Simulation summary

compound & symmetry & system & theory & remark & result & experimental value \\
\hline
monoclinic GeO$_{4}$Si & No. 4 & (001)-oriented surface, 21.1 Å film & HSE06@PBE & - & calculated lowest direct bandgap 4.586 eV & - \\
CaCN2 & R-3m & - & PBE & - & unit-cell edge length a 3.716 angstrom; cell length c 14.86 angstrom; ρ$_{calc}$ 2.245 g cm⁻³; ⟨d$_{NN}$⟩ 1.547 angstrom; minimum distance between any two atoms 1.237 angstrom & a = 3.701, c = 14.714 Å (diffraction), density = 2.29 g/cm³ (hexagonal, 298 K) \\
Fe3Co5Pt2 & P4/mmm & - & MACE-MPA-0 (machine-learned potential) & - & incompressibility 203 GPa & - \\
InAl5N6 & P31m & Zn substituting for Al (site 1 of 2), 1 in 15 & PBE+D3(BJ) & - & total spin magnetic moment of the cell 0.957 Bohr magnetons; maximum local spin moment 0.310 Bohr magnetons & - \\
rutile germanium dioxide & No. 136 & (101)-oriented surface, 9.7 Å film & TPSS & - & CBM depth below vacuum 5.56 eV & - \\
tetragonal Ag$_{2}$NiSn intermetallic & No. 129 & (100)-oriented surface, 4.2 Å film & PBE & - & electron work function 4.07 eV & - \\
trigonal C$_{6}$NbSi$_{5}$ & No. 156 & B dopant on a C site (site 3 of 6), 16.7% B & LDA & - & electronic DOS in a window of about ±0.4 eV centered on the Fermi energy 0.092 states/eV per atom & - \\
rhombohedral niobium carbide Nb$_{4}$C$_{3}$ & No. 160 & (11$\bar{2}$0)-oriented surface, 7.8 Å film & MACE-MPA-0 (machine-learned potential) & - & surface energy 2.61 J m⁻² & - \\
γ-stannous fluoride & - & - & PBEsol & - & unit-cell edge length a 5.050 angstrom; cell length c 8.246 angstrom; ρ$_{calc}$ 4.950 g cm⁻³; ⟨d$_{NN}$⟩ 2.107 angstrom; minimum distance between any two atoms 2.107 angstrom & SnF2 (monoclinic, C2/c): density = 4.85 g/cm³ \\
Bi2Br5Cl & - & sheet & r²SCAN & - & ⟨d$_{NN}$⟩ 2.826 angstrom; thickness t measured between outermost atomic centres 3.362 angstrom; unit-cell edge length a 7.278 angstrom; b 12.42 angstrom; average distance from Br to its 2 nearest neighbors 2.882 angstrom; average distance from Cl to its 2 nearest neighbors 2.743 angstrom & - \\
trigonal Hg$_{2}$MgS$_{2}$Se & No. 156 & (11$\bar{2}$0)-oriented surface, 6.4 Å film & PBE+D4 & - & ionization energy 5.79 eV & - \\
rhombohedral scandium aluminum nitride Sc$_{3}$AlN$_{4}$ & No. 166 & (11$\bar{2}$0)-oriented surface, 7.8 Å film & SCAN & - & ionization energy 3.50 eV & - \\
rhombohedral GeI$_{2}$LaY & No. 160 & two-dimensional crystal, 1 layer & SevenNet-0+D3(BJ) (machine-learned potential) & - & energy of cleavage 0.19 J m⁻² & - \\
trigonal zinc silicon nitride & No. 156 & neutral Si self-interstitial, 36-atom cell & PBE & - & maximum change in position of a host atom 1.349 angstrom & - \\
monoclinic GeSb$_{2}$SeTe$_{3}$ & No. 8 & two-dimensional crystal, 1 layer & r²SCAN+rVV10 & doubtful: it includes the strain energy of another functional's geometry & formation energy per atom -0.09 eV/atom & - \\
tetragonal barium molybdenum sulfide BaMoS$_{4}$ & No. 88 & (001)-oriented surface, 4.1 Å film & PBEsol & - & CBM depth below vacuum 4.19 eV & - \\